Computed values

When a neutral Zn vacancy in wurtzite ZnTe (P63mc) (36-atom cell, Zn-rich) is calculated with MACE-MPA-0 (machine-learned potential), the defect formation enthalpy ΔH_f is 2.00 eV. We ran PET-OMat-S (machine-learned potential) on CoNiGeSi (Pmm2) (remark: doubtful: it relaxed to a cell whose proportions differ from the given one's by over 8%; without LO-TO splitting) and found that its top zone-centre optical mode is 355 1/cm. We ran PBE on Pb2TiSnO6 (I4mm) and found that its bulk modulus B is 66 GPa. When the (11-20) surface of ScAlO3 (R3c) (10.2 Å film) is calculated with PBE, the ionisation energy is 6.68 eV. We ran r2SCAN on the (100) surface plane of LaPd2Ge2 (I4/mmm) (4.4 Å thick film) and found that its DOS within ~0.2 eV of E_F is 0.757 states/eV per atom. When Sc5InN6 (C2/m) is calculated with PBEsol, the average electron effective mass is 0.31 m_0. When ordered CdTe0.5S0.5 (P-4m2) is calculated with PBEsol, the ΔH_mix relative to CdTe (F-43m) and CdS (F-43m) is 38.32 meV/atom. We ran r2SCAN on the (11-20) surface plane of ordered MgS0.5Se0.5 (R3m) (8.3 Å thick film) (remark: doubtful: it includes the strain energy of another functional's geometry) and found that its E_surf is 0.57 J/m2. When the (100) surface plane of Pb2Si3C5 (C2) (15.0 Å thick film) is calculated with r2SCAN+rVV10, the computed electronic band gap is 1.05 eV. We ran PBEsol on Ga3As2PO12 (C2) and found that its aggregate shear-wave velocity V_S is 2.376 km/s and its θ_D from elastic constants is 328.8 K. We ran LDA on the (11-20) surface of InAlN2 (R-3m) (7.7 Å film) (remark: doubtful: it includes the strain energy of another functional's geometry) and found that its E_surf is 2.16 J/m2. We ran SCAN on the point defect W_Nb in NbAs (I41md) (site fraction 1/18) and found that its computed HOMO-LUMO energy gap ΔE_HL is 0.000 eV. We ran HSE06@PBE on Zr2SnGeSi2N8 (Pm) and found that its computed electronic band gap is 2.68 eV. When Li9Ge4 (P63/mmc) is calculated with PW91, the cell volume per atom is 15.9 Å^3/atom. In experiments on Li9Ge4 (Cmcm), the volume is 16.61 Å³/atom (diffraction). We ran LDA on the (010) surface of TiGeSi (Fdd2) (8.6 Å film) and found that its DOS within ~0.2 eV of E_F is 0.899 states/eV per atom. When the point defect Bi_Ti in Ti2CrN3 (Immm) (Bi doping level: 25%) is calculated with SCAN (remark: doubtful), the DOS within ~0.4 eV of E_F is 0.359 states/eV per atom, the spin polarisation near the Fermi level is -25.62 %, the M_tot per cell is 3.636 μB and the max. atomic spin moment m_s is 2.611 μB. We ran PBE+D3(BJ) on an atomically thin sheet of InAl2GaSe6 (Cm) (2-layer stack) (remark: doubtful) and found that its CBM depth below vacuum is 5.35 eV. We ran PBE on Ge3Sn3N8 (P-6) and found that its elastic tensor component C44 is 45.38 GPa and its highest Gamma-point phonon wavenumber of the calculated cell is 818.3 1/cm. We ran LAK on ZrTiSi2O8 (P-4m2) and found that its computed electronic band gap is 4.54 eV. We ran r2SCAN on the (111) surface of IrAl3 (Pm-3m) (11.1 Å film) and found that its workfunction is 4.53 eV. We ran MACE-MPA-0 (machine-learned potential) on RbBiO3 (Pm-3m) and found that its bulk modulus B is 71 GPa. When Nb4TaC3N2 (Amm2) is calculated with r2SCAN (remark: doubtful: it includes the strain energy of another functional's geometry), the ΔH_mix relative to Nb4TaN5 (Amm2) and Nb4TaC5 (Amm2) is -21.39 meV/atom. We ran LDA on the (0001) surface plane of Cu3Sn (P63/mmc) (4.2 Å thick film) (remark: doubtful: the k-mesh, or the interpolation on it, may be too coarse) and found that its workfunction is 4.68 eV. When the (010) surface plane of In3AsSb2 (Imm2) (6.8 Å thick film) is calculated with r2SCAN, the computed lowest direct bandgap is 0.928 eV.